Task: estimate the DFT (PBE) result for P substituting for C in C (Fd-3m) (1 in 54).
Answer: lattice parameter a 3.602 Å, ⟨d⟩ from the doped site to its 4 NNs 1.707 Å and atomic volume change ΔΩ/Ω0 2.881 %

Q: What does DFT (PBE) give for B1 TaC?
A: The lattice parameter a is 4.474 Å, the ρ is 14.31 g/cc, the mean nearest-neighbour distance is 2.237 Å and the shortest interatomic distance d_min is 2.237 Å.
In experiments on TaC (Fm-3m), a = 4.455 Å and the density is 14.48 g/cm³ (fcc).